{"compound": "CaYAgSn", "space_group": "F-43m", "method": "r²SCAN", "shear modulus G [GPa]": 31.0, "tensile modulus [GPa]": 78.7, "Poisson's ratio": 0.27, "ρ_calc [g/cm³]": 5.75, "K [GPa]": 57.2, "universal anisotropy": 0.21}
{"compound": "InPtRhHf", "space_group": "I-4m2, tetragonal", "method": "r²SCAN", "shear modulus G [GPa]": 71.1, "tensile modulus [GPa]": 190, "Poisson's ratio": 0.33, "ρ_calc [g/cm³]": 14.4, "K [GPa]": 190, "universal anisotropy": 0.91}
{"compound": "VAl2Cl8", "space_group": "C2/c, monoclinic", "method": "r2SCAN+U+rVV10", "shear modulus G [GPa]": 7.5, "tensile modulus [GPa]": 18.7, "Poisson's ratio": 0.25, "ρ_calc [g/cm³]": 2.34, "K [GPa]": 11.4, "universal anisotropy": 1.9}
{"compound": "InHfAg2", "space_group": "Fm-3m, cubic", "method": "r²SCAN", "shear modulus G [GPa]": 27.0, "tensile modulus [GPa]": 75.4, "Poisson's ratio": 0.40, "ρ_calc [g/cm³]": 11.1, "K [GPa]": 120, "universal anisotropy": 14}
{"compound": "NaFeP2O7", "space_group": "P21/c", "method": "r2SCAN+U", "shear modulus G [GPa]": 48.2, "tensile modulus [GPa]": 120, "Poisson's ratio": 0.25, "ρ_calc [g/cm³]": 3.25, "K [GPa]": 78.0, "universal anisotropy": 0.49}
{"compound": "Ga3Cu", "space_group": "Immm, orthorhombic", "method": "r²SCAN", "shear modulus G [GPa]": 29.3, "tensile modulus [GPa]": 78.3, "Poisson's ratio": 0.34, "ρ_calc [g/cm³]": 6.80, "K [GPa]": 79.3, "universal anisotropy": 0.64}
{"compound": "Sc2AgGa3", "space_group": "P3m1", "method": "r²SCAN", "shear modulus G [GPa]": 55.9, "tensile modulus [GPa]": 139, "Poisson's ratio": 0.24, "ρ_calc [g/cm³]": 6.13, "K [GPa]": 87.4, "universal anisotropy": 0.21}
{"compound": "Ti6BP2", "space_group": "P-62m, hexagonal", "method": "r²SCAN", "shear modulus G [GPa]": 119, "tensile modulus [GPa]": 290, "Poisson's ratio": 0.22, "ρ_calc [g/cm³]": 4.76, "K [GPa]": 169, "universal anisotropy": 0.06}
{"compound": "2H-CuGaO2", "space_group": "P63/mmc", "method": "r²SCAN", "shear modulus G [GPa]": 66.7, "tensile modulus [GPa]": 177, "Poisson's ratio": 0.33, "ρ_calc [g/cm³]": 6.30, "K [GPa]": 166, "universal anisotropy": 2.3, "measured": "CuGaO2 (R-3m): density 6.034 g/cm³ (X-ray); CuGaO2 (delafossite, R-3m): bulk modulus 202 GPa (powder)"}
{"compound": "BiY6As2Te3", "space_group": "C2/m, monoclinic", "method": "r2SCAN+rVV10", "shear modulus G [GPa]": 42.9, "tensile modulus [GPa]": 107, "Poisson's ratio": 0.24, "ρ_calc [g/cm³]": 6.33, "K [GPa]": 69.2, "universal anisotropy": 0.99}
{"compound": "LaPd4P2", "space_group": "P42/mnm", "method": "r²SCAN", "shear modulus G [GPa]": 37.0, "tensile modulus [GPa]": 102, "Poisson's ratio": 0.38, "ρ_calc [g/cm³]": 8.88, "K [GPa]": 143, "universal anisotropy": 1.2}
{"compound": "C9H16O5S", "space_group": "P21, monoclinic", "method": "r2SCAN+rVV10", "shear modulus G [GPa]": 7.9, "tensile modulus [GPa]": 20.1, "Poisson's ratio": 0.28, "ρ_calc [g/cm³]": 1.53, "K [GPa]": 14.6, "universal anisotropy": 0.74}